Simulation summary

HSE06 predicts that Zn2Ga2O5 in R3m has a calculated least direct gap of 2.98 eV.
HSE06 gives stannite Cu2CdGeSe4 in I-42m a calculated least direct gap of 0.88 eV and a calculated band gap with spin-orbit coupling of 0.81 eV. Experimentally, Cu2CdGeSe4 (I-42m) has a band gap of 1.29 eV (300 K) and a band gap of 1.2 eV (tetragonal stannite, single crystal, 300 K, optical absorption).